[r²SCAN] SrZn2Ge2 (strontium zinc germanide) (P4/nmm), (1 0 0) surface, slab thickness = 4.3 Å (remark: doubtful): density of states within about 0.2 eV of the Fermi energy = 0.498 states/eV per atom
[SCAN0] RbFeSe2 (rubidium iron selenide) (C2/c): calculated widest band gap in the vicinity of the Fermi level = 3.216 eV, calculated HOMO-LUMO energy gap ΔEHL = 3.216 eV, maximum local spin moment = 3.815 μ_B [experimental value: ordered moment 2.66 μB (powder, for Fe, neutron diffraction)]
[BEEF-vdW] AsHSr (P2_1/m), (1 1 0) surface, slab thickness = 6.3 Å: conduction band minimum below the vacuum level = 2.56 eV
[GGA-PBEsol] intermetallic Sr2Mg4Sn3Bi (P-4m2), v_Mg^0 center (site 2 of 3), 30 atoms/cell (remark: doubtful): density of states within about 0.4 eV of the Fermi energy = 0.286 states/eV per atom
[GGA-PBEsol] RhNiP (rhodium nickel phosphide) (P-62m), (10-10) surface, slab thickness = 15.3 Å: surface formation energy = 1.80 J m⁻²
[HSE06] Rh2CoSb (I4/mmm), (100) surface, 3.9 Å film: density of states within about 0.2 eV of the Fermi energy = 0.383 states/eV per atom, spin polarisation in the vicinity of the Fermi level = 3.63 %, maximum local spin moment = 2.372 μ_B
[PBE0] columbite O2Ti, Na_Ti center, substituted fraction x = 1/8 (remark: doubtful): calculated widest band gap in the vicinity of the Fermi level = 2.644 eV [experimental value: O2Ti (Pbcn): band gap 3.18 eV (powder, nanostructure, valence-loss EELS and UV-VIS diffuse reflectance)]
[GGA-PBEsol] intermetallic Ni3Cu (I4/mmm), v_Ni^0 center (site 3 of 3), 32 atoms/cell: density of states within about 0.4 eV of the Fermi energy = 1.494 states/eV per atom, spin polarisation in the vicinity of the Fermi level = -47.10 %, total spin magnetic moment of the cell = 11.56 μ_B, maximum local spin moment = 0.558 μ_B
[PET-OMat-S+D3(BJ) (machine-learned potential)] Rb2KTlI4 (P2/m), neutral K-on-Rb antisite (site 1 of 2), 32-atom cell, from the pure elements: E_form = 0.02 eV
[r²SCAN] intermetallic MgPd9Zn2 (P4/mmm): density of states within about 0.4 eV of the Fermi energy = 0.812 states/eV per atom
[optPBE-vdW] Zr2TiN2 (zirconium titanium nitride) (C2/m), v_Zr^0 center (4-fold site), 30-atom supercell, referenced to the pure elements (remark: doubtful: it includes the strain energy of another functional's geometry): E_form = 3.66 eV
[r²SCAN+D3(BJ)-ATM] AlB5Ga2N8 (Pm), v_B^0 center (site 2 of 5), 32-atom supercell, referenced to the pure elements (remark: doubtful: it includes the strain energy of another functional's geometry): E_form = 6.49 eV
[HSE06] CuGaW2O8 (C2/c): calculated widest band gap in the vicinity of the Fermi level = 1.763 eV, calculated HOMO-LUMO energy gap ΔEHL = 1.763 eV
[HSE06] As2PS3Y6 (P-1), Se_S center (site 2 of 2), substituted fraction x = 1/9: energy of substitution = 0.40 eV
[LAK] LiAlPb2O6 (lithium aluminum lead oxide) (R3), O_i^0 center, 40 atoms/cell: calculated widest band gap in the vicinity of the Fermi level = 0.947 eV, calculated HOMO-LUMO energy gap ΔEHL = 0.947 eV
[r²SCAN] intermetallic TaCoAl5 (P4/mmm): unit-cell parameter a = 4.036 angstrom, lattice parameter c = 6.507 angstrom
[PET-OMat-S (machine-learned potential)] intermetallic Fe4GaAl3 (Pmmm), Ru_Fe center (next to 8 Al), substituted fraction x = 1/16: energy of substitution = -0.59 eV
[r²SCAN] Ti2Ru4PtAl3 (R3m), neutral Ru vacancy (site 2 of 4), 30-atom cell, from the pure elements: E_form = 2.80 eV
[GGA-PBEsol] Hf2ZnN (hafnium zinc nitride) (R-3m): formation energy = -1.04 eV/atom
[PET-MAD-S 1.6 (machine-learned potential)] In8AlGaP6Sb4 (C2): shear modulus (VRH average) = 27.27 GPa, Hill Young's modulus EH = 70.47 GPa, frequency of the highest optical mode at Γ in the computed cell = 351.0 1/cm, E_mix (ref. In4GaP3Sb2 and In4AlP3Sb2, both Imm2) = 0.340 meV/atom, VRH Poisson's ratio = 0.292, estimated Vickers hardness (empirical correlation) = 4.117 GPa
[GGA-PBEsol] intermetallic GdGa2 (P6/mmm), (11-20) surface, slab thickness = 8.4 Å: vacuum work function = 4.23 eV
[r²SCAN+rVV10] Co4Ge2Si2Ta3 (Immm) (remark: doubtful: it includes the strain energy of another functional's geometry): formation energy = -0.44 eV/atom
[HSE06] intermetallic Zr2MoFe3 (R-3m): density of states within about 0.4 eV of the Fermi energy = 0.520 states/eV per atom, maximum local spin moment = 2.971 μ_B
[r²SCAN+D4] Al4CO4 (Cmc2_1), Se_C center, substituted fraction x = 1/6: energy of substitution = 4.20 eV